At the rev-vdW-DF2 level, Ti2ZrN3 (010) in #71 (8.8 Å thin film) (remark: doubtful: it includes the strain energy of another functional's geometry) shows a surface energy σ of 1.7 J m-2.

At the DFT (LDA) level, Ge replacing As (GeAs) (site 1 of 2) in Ga3NAs2 in #156 (on 1 of 8 sublattice sites) shows an energy of substitution of 0.9 eV.

According to DFT (PBE), Ge3SnSi2N8 in #6 has a G_Hill of 66.38 GPa, a Young's modulus E in the Hill approximation of 176.8 GPa and a largest normal-mode wavenumber at the simulation cell's Brillouin-zone center of 956.4 cm-1.

According to WC, CuMnAl2 in #123 has a magnetization M of 0.5 Bohr magnetons per atom.

At the DFT (PBEsol) level, the neutral Ge vacancy (Vac_Ge) in VTiGe2Si2 in #22 (supercell of 36 atoms) shows an electronic density of states near the Fermi level (within about 0.4 eV) of 0.435 states/eV per atom.

According to DFT (PBEsol), MoW2Si6 in #21 has a lattice parameter a of 4.576 Å, a lattice parameter b of 7.933 Å and a unit-cell edge length c of 6.593 Å.

According to PW91, Cs3Rb3Au2Ge8 in Pmm2 (remark: doubtful: it includes the strain energy of another functional's geometry) has a ΔE_mix vs. Pmmn Rb3AuGe4 and Pmmn Cs3AuGe4 of 4.149 meV per atom.

According to MACE-MPA-0 (machine-learned potential), CuTa (11-20) in #166 (5.6 Å thin film) has a surface energy σ of 1.8 J m-2.

According to SevenNet-l3i5 (machine-learned potential), InAl2ScO6 in #146 has a G_Hill of 91.95 GPa, a Young's modulus E in the Hill approximation of 234.5 GPa, a c11 of 350.2 GPa, a c12 of 156.3 GPa, a c13 of 90.97 GPa and a c33 of 237.3 GPa.

According to DFT (PBEsol), MgGe3O4 in #11 has a directionally averaged hole effective mass (harmonic mean) of 1.144 m0.

At the DFT (PBE) level, MoMnO4 in #13 (remark: not the ground state) shows a magnetization M of 0.5 Bohr magnetons per atom.

At the DFT (PBE) level, Nb replacing Ta (NbTa) in ferroelectric TaLiO3 in #161 (on 1 of 8 sublattice sites) shows a lattice parameter a of 5.192 Å, a unit-cell edge length c of 13.93 Å, an average distance from the dopant site to its 6 nearest neighbors of 2.011 Å and a per-atom volume change ΔV/V_0 of 0.012 %.

At the DFT (r2SCAN) level, an atomically thin sheet of ordered GaTe0.25Se0.75 in #8 (1-layer-thick film) shows a computed bandgap energy of 2.1 eV.

According to DFT (r2SCAN), the (001) surface of MoTe2 in Pa-3 (13.5 Å film) (remark: doubtful: the cells may differ in a second way, such as a distortion that only some of them made, so their differences needn't come from the stated change) has a workfunction of 4.8 eV. Measurements on MoTe2 (2H, P63/mmc) find a work function of 4.8 eV ((001) face, 300 K, photoelectron spectroscopy).

At the WC level, AlGaInAs3 in #156 (remark: doubtful: it includes the strain energy of another functional's geometry) shows a formation energy of -0.3 eV atom⁻¹.

At the DFT (LDA) level, GaTiSb in #43 shows a volume per atom of 18 Å3/atom.

At the DFT (PBE) level, the (111) surface of Au in Fm-3m (14.1 Å film) shows a workfunction of 5.1 eV. In experiments on the (111) surface of Au (Fm-3m), the work function is 5.555 eV (fcc, (111) face, laser ARPES).

At the DFT (LDA) level, an atomically thin sheet of MoSeTe in #186 (1-layer-thick film) shows a computed minimum direct band gap of 1.402 eV.

According to DFT (LDA), fluorite CdF2 (110) (15.2 Å thin film) has a CBM depth below vacuum of 5.2 eV. In experiments on CdF2 (fluorite, Fm-3m), the electron affinity is 4 eV (single crystal, photoemission yield).

According to DFT (r2SCAN), W3Al in Immm has an electronic density of states near the Fermi level (within about 0.4 eV) of 0.572 states/eV per atom.

According to rVV10, an atomically thin sheet of CdI2-type HfS2 (thickness of 2 layers) has a CBM depth below vacuum of 5.2 eV.

According to hybrid DFT (HSE06), an atomically thin sheet of rhombohedral SbI3 (thickness of 2 layers) has a computed bandgap energy of 2.7 eV. Experimentally, bulk SbI3 (R-3) has a band gap of 2.2 eV.

According to DFT (LDA), TaSiC2 in #186 has an electronic density of states near the Fermi level (within about 0.4 eV) of 0.345 states/eV per atom.

According to RPBE, BN (110) in #216 (6.4 Å thin film) (remark: doubtful: it includes the strain energy of another functional's geometry) has a surface energy σ of 2.5 J m-2.